DFT (LDA) gives t-LaVO4 a volume of 14 Å^3/atom. In the lab, LaVO4 (P21/c) shows a volume of 13.90 Å³/atom (293 K, diffraction). PET-MAD-S 1.6 (machine-learned potential) gives CuAu-ordered Ga0.5Al0.5As (#115) a volume of 23 Å^3/atom. DFT-PBE predicts that ZrTi2B6 (#166) has a volume of 9 Å^3/atom. DFT-PBEsol gives hcp Mg (at a pressure of 6 GPa) a volume of 20 Å^3/atom. In experiments on Mg (P63/mmc) at ambient pressure, the volume is 23.79 Å³/atom (diffraction). DFT-PBE gives Ta2WIr (#123) a volume of 17 Å^3/atom. DFT (LDA) gives GaAs (+1.2% uniaxial strain parallel to [110]) a volume of 22 Å^3/atom. Experiment gives unstrained GaAs (F-43m) a volume of 22.59 Å³/atom (diffraction). DFT-PBEsol predicts that TaWMoAs3 (#156) has a volume of 16 Å^3/atom. PET-OMAD-S (machine-learned potential) gives HfAlCN (#156) a volume of 11 Å^3/atom. DFT-PBE gives δ-HfN a volume of 12 Å^3/atom. Experiment gives it a volume of 11.53 Å³/atom (diffraction). DFT-PBEsol predicts that TiMoGe (#160) has a volume of 16 Å^3/atom. PET-OMat-S (machine-learned potential) gives CaF2 (Fm-3m) (-1% biaxial strain in the (001) plane) a volume of 14 Å^3/atom. Experimentally, unstrained CaF2 (Fm-3m) has a volume of 13.50 Å³/atom (100 K, diffraction). RPBE predicts that cubic ReO3 (Pm-3m) has a volume of 14 Å^3/atom. In experiments on it, the volume is 13.02 Å³/atom (diffraction). DFT-PBE predicts that ZnGeN2 (R-3m) has a volume of 10 Å^3/atom. In the lab, ZnGeN2 (Pna21) shows a volume of 11.40 Å³/atom (diffraction). DFT-PBEsol predicts that ZrNbMo2 (Fm-3m) has a volume of 17 Å^3/atom. DFT (LDA) gives ScPt (#166) a volume of 17 Å^3/atom. In experiments on ScPt (Pm-3m), the volume is 17.45 Å³/atom (diffraction). Stillinger-Weber (force field) predicts that Zn2HgSSe2 (#119) has a volume of 24 Å^3/atom. DFT-PBEsol predicts that YAl2 (#227) has a volume of 20 Å^3/atom. DFT-PBEsol gives Li2SiO3 (#36) a volume of 10 Å^3/atom. When Li2SiO3 (Cmc21) is measured, the volume is 9.84 Å³/atom (diffraction). MACE-MPA-0 (machine-learned potential) predicts that rock-salt LaP (-0.75% uniaxial strain parallel to [001]) has a volume of 28 Å^3/atom. As measured, unstrained LaP (Fm-3m) has a volume of 27.34 Å³/atom (diffraction). DFT (LDA) gives AlB2-type ScB2 a volume of 10 Å^3/atom. As measured, it has a volume of 10.08 Å³/atom (diffraction). PET-OMAD-S (machine-learned potential) gives Ca2ZnN2 (#139) (at a pressure of 16 GPa) a volume of 14 Å^3/atom. Experiment gives Ca2ZnN2 (I4/mmm) at ambient pressure a volume of 16.26 Å³/atom (diffraction). PBEsol+D3 gives LiMgAs (F-43m) a volume of 19 Å^3/atom. DFT-PBEsol gives Al2PAs (P-4m2) (+1.5% biaxial strain in the (001) plane) a volume of 22 Å^3/atom. DFT-PBE gives SnWO4 (#109) a volume of 14 Å^3/atom. As measured, SnWO4 (Pnna) has a volume of 13.65 Å³/atom (diffraction). DFT-PBEsol predicts that Hf2Au (#139) (+2.4% equibiaxial strain in (001)) has a volume of 20 Å^3/atom. Measurements on unstrained Hf2Au (I4/mmm) find a volume of 20.19 Å³/atom (diffraction). PBE+rVV10L predicts that InBPSb (R3m) (-1.5% biaxial strain in the (0001) plane) has a volume of 22 Å^3/atom. WC predicts that fcc Ca (#225) has a volume of 40 Å^3/atom. When Ca (Fm-3m) is measured, the volume is 43.93 Å³/atom (298 K, diffraction). SevenNet-l3i5 (machine-learned potential) gives half-Heusler LiAlSi (at a pressure of 10 GPa) a volume of 15 Å^3/atom. As measured, LiAlSi (F-43m) at ambient pressure has a volume of 17.38 Å³/atom (diffraction). DFT-r2SCAN gives L12 YPt3 (#221) a volume of 17 Å^3/atom. Experiment gives YPt3 (Pm-3m) a volume of 16.84 Å³/atom (diffraction). DFT-r2SCAN gives NbPt (#194) a volume of 19 Å^3/atom. DFT-PBEsol predicts that Al4SbP3 (P-43m) has a volume of 22 Å^3/atom. PBE+SOC predicts that rock-salt LiI (+2% uniaxial strain parallel to [001]) has a volume of 28 Å^3/atom. As measured, unstrained LiI (Fm-3m) has a volume of 27.00 Å³/atom (diffraction).